DFT results

As measured, SbI3 (R-3) has a volume of 42.20 Å³/atom (diffraction). Within optB88-vdW, rhombohedral SbI3 [R-3] is found to have a volume of 41.8 Å³ per atom.
Experiment gives Sb5O7I (P21/c) a volume of 19.20 Å³/atom (diffraction). Sb5O7I [P21/c] was studied in vdW-DF-cx, where its volume equals 18.5 Å³ per atom.
Measurements on KV2O4(IO3)3 (Ima2) find a = 14.136, b = 10.201, c = 8.064 Å (293 K, diffraction, on the paper's own axes). Within optB86b-vdW, KV2O4(IO3)3 [Ima2] is found to have a lattice constant a of 13.836 Å, a lattice constant b of 10.202 Å and a lattice constant c of 7.895 Å.
Within revPBE+D3, monoclinic TaCl3 [C2/m] is found to have a magnetic moment of 0.00 μB per atom.